Computed values

We ran PBEsol on RhAsP (space group P2₁) (remark: doubtful) and found that its m_e* is 1.18 mₑ.

When molybdenum incorporated on the phosphorus sublattice in Cu₃PSe₄ (space group Pmn2₁) (1 in 4) is calculated with r2SCAN, the computed highest occupied to lowest unoccupied eigenvalue gap is 0.016 eV.

We ran r2SCAN+rVV10 on a nanosheet of Ag₂HfCl₆ and found that its conduction band minimum below the vacuum level is 4.13 eV.

Experimentally, Sr2GeN2 (Cmce) has a = 5.441, b = 11.377, c = 12.229 Å (single crystal, 173 K, single-crystal X-ray diffraction, on the paper's own axes). When β-Sr₂GeN₂ is calculated with r2SCAN, the cell parameter a is 5.430 Å, the unit-cell edge length b is 11.37 Å, the length of lattice vector c is 12.19 Å, the density ρ is 4.872 g/cm^3, the mean NN distance is 2.141 Å and the shortest interatomic distance d_min is 1.850 Å.

When WMoO₆ (space group Pm) is calculated with SG4 (remark: doubtful), the m_e* is 0.78 mₑ.

We ran PBEsol on lithium incorporated on the aluminum sublattice in Pt₂CuAl (space group P4/mmm) (25% Li) and found that its electronic density of states near the Fermi level (within about 0.4 eV) is 0.404 states/eV per atom.

When Zr₃RuZn₂ (space group P4/mmm) is calculated with HSE06, the electronic density of states near the Fermi level (within about 0.4 eV) is 0.308 states/eV per atom, the VRH shear modulus G is 64.83 GPa, the isotropic Young's modulus in the Voigt–Reuss–Hill (VRH) scheme is 167.7 GPa, the elastic tensor component C11 is 228.1 GPa, the elastic tensor component C12 is 91.69 GPa and the elastic tensor component C13 is 104.1 GPa.

When tantalum incorporated on the vanadium sublattice (site 1 of 2) in ZrV₂SnSe₈ (space group P2/m) (1 in 4) is calculated with HSEsol, the total magnetic moment per cell is 4.048 μ_B and the highest spin moment of any atom is 1.940 μ_B.

When Ru₂AgCu₃(010) (space group Amm2) (3.8 Å film) is calculated with HISS, the computed electronic band gap is 0.00 eV.

We ran optB88-vdW on In₂AlAs₃(110) (space group Cmc2₁) (12.4 Å film) and found that its conduction band minimum below the vacuum level is 4.27 eV.

When MgLaCu₂(10-10) (space group P6₃/mmc) (7.9 Å film) is calculated with r2SCAN (remark: doubtful), the electronic density of states near the Fermi level (within about 0.2 eV) is 0.704 states/eV per atom.

We ran r2SCAN+D3(BJ)-ATM on the (10-10) surface of Rh2Ga2Ge (space group P-3m1) (3.6 Å film) and found that its electronic density of states near the Fermi level (within about 0.2 eV) is 0.652 states/eV per atom.